DD-RSH-CAM gives orthorhombic Sn2CN4 (Aea2) (-1.2% [001] uniaxial strain) a theoretical band gap E_g of 3.93 eV.

DFT-LDA predicts that hexagonal Te2Se (P63mc) (+3% [1-100] uniaxial strain) (remark: doubtful: the gap is so narrow that the bands may be crossed or inverted) has a theoretical band gap E_g of 0.02 eV.

HLE16 gives B1 KF a theoretical band gap E_g of 8.74 eV. In experiments on it, the band gap is 10.7 eV (rocksalt).

HSE06 hybrid DFT gives BaMg2Sb2 (I4/mmm) a theoretical band gap E_g of 0.88 eV.

r2SCAN meta-GGA predicts that tetragonal ordered AlAs0.2Sb0.8 (I-4m2) has a theoretical band gap E_g of 1.28 eV.

HSE06 hybrid DFT predicts that monoclinic Hf3N4 (C2/m) (-1.5% isotropic strain within the (001) plane) has a theoretical band gap E_g of 1.81 eV. Experiment gives unstrained Hf3N4 (I-43d) a band gap of 2.05 eV (soft X-ray absorption and emission spectroscopy).

TPSS predicts that hexagonal SnCu2Sb (P-6m2) has a theoretical band gap E_g of 0.00 eV.

evGW0@PBEsol predicts that BaPb2SnTe4 (P4/mmm) has a theoretical band gap E_g of 0.68 eV.

DFT (PBEsol) gives Li2SnGeAs2 (P1) a theoretical band gap E_g of 0.00 eV.

HISS gives tetragonal NiPdZrSi2 (I-4m2) a theoretical band gap E_g of 0.00 eV.

DD-r2SCANH+SOC predicts that Y3GaO6 (Cmc21) has a theoretical band gap E_g of 6.66 eV. As measured, Y3GaO6 (Cmc21) has a band gap of 5.49 eV (powder, UV-visible absorption).

DFT-LDA gives Rb2SBr4 (I4/mmm) a theoretical band gap E_g of 1.55 eV.

rev-vdW-DF2 predicts that orthorhombic SnTaV2 (Cmcm) (-0.75% isotropic strain within the (001) plane) has a theoretical band gap E_g of 0.00 eV.

HSE06 hybrid DFT gives monoclinic Cs6H4IBr (C2/m) a theoretical band gap E_g of 3.71 eV.

HSE06 hybrid DFT predicts that Lu2Ti2O7 (C2/m) (-3% uniaxial strain along [001]) has a theoretical band gap E_g of 5.67 eV.

HSE06 hybrid DFT predicts that rhombohedral AlV3Nb2 (R-3m) (under biaxial strain of +2.4% in the (11-20) plane, other dimensions fixed) has a theoretical band gap E_g of 0.00 eV.

rVV10 predicts that monoclinic SnCl2 (C2/m) (+1.2% isotropic strain within the (100) plane) has a theoretical band gap E_g of 1.93 eV. As measured, unstrained SnCl2 (Pnma) has a band gap of 3.9 eV (300 K, diffuse reflectance).

BEEF-vdW gives orthorhombic AgLuSrSe3 (Cmcm) a theoretical band gap E_g of 1.67 eV.

HSE06 hybrid DFT predicts that monoclinic GaAlIn2P2Sb2 (Cm) (-2.4% isotropic strain within the (010) plane) has a theoretical band gap E_g of 1.26 eV.

DFT-LDA predicts that orthorhombic La3NAs2 (Immm) has a theoretical band gap E_g of 0.00 eV.

DFT-LDA gives orthorhombic ordered In0.25Al0.75Sb (Amm2) a theoretical band gap E_g of 0.78 eV.

OFR2 predicts that hexagonal Sc2PBi (P63/mmc) (+1% isotropic strain within the (11-20) plane) has a theoretical band gap E_g of 0.00 eV.

r2SCAN+rVV10 predicts that tetragonal In2Ni4Ti4SbAs (I-4) has a theoretical band gap E_g of 0.55 eV.

MS0 predicts that orthorhombic Ga2SrTe4 (Cccm) has a theoretical band gap E_g of 0.58 eV. In experiments on Ga2SrTe4 (I4/mcm), the band gap is 0.93 eV (powder, 295 K, diffuse reflectance).

DFT (PBEsol) gives Ti2C (P42/mnm) (on the lattice of Zr2C) a theoretical band gap E_g of 0.00 eV.

r2SCAN+D3(BJ)-ATM predicts that cubic Al2CuTi (Fm-3m) has a theoretical band gap E_g of 0.00 eV.

evGW0@r2SCAN gives tetragonal TiRb2Br6 (I4/m) a theoretical band gap E_g of 4.20 eV.

HSE06+D3(BJ) predicts that monoclinic PtSnS2TeSe (C2/m) has a theoretical band gap E_g of 1.02 eV.

GW (G0W0 from r2SCAN) gives triclinic Sn2LiBr5 (P1) a theoretical band gap E_g of 3.10 eV.

DFT (PBEsol) gives GeS2 (Pna21) (on the lattice of SiS2) a theoretical band gap E_g of 2.05 eV. Measurements on unstrained GeS2 (amorphous) find an optical gap of 3.15 eV.

HISS gives tetragonal CdMgGe2P4 (I-4) (in the MgCdSi2P4 lattice) a theoretical band gap E_g of 2.21 eV.

WC gives cubic PtGe2 (Fm-3m) a theoretical band gap E_g of 0.00 eV. In experiments on PtGe2 (Pnnm), the band gap is 0 eV (metallic, no gap).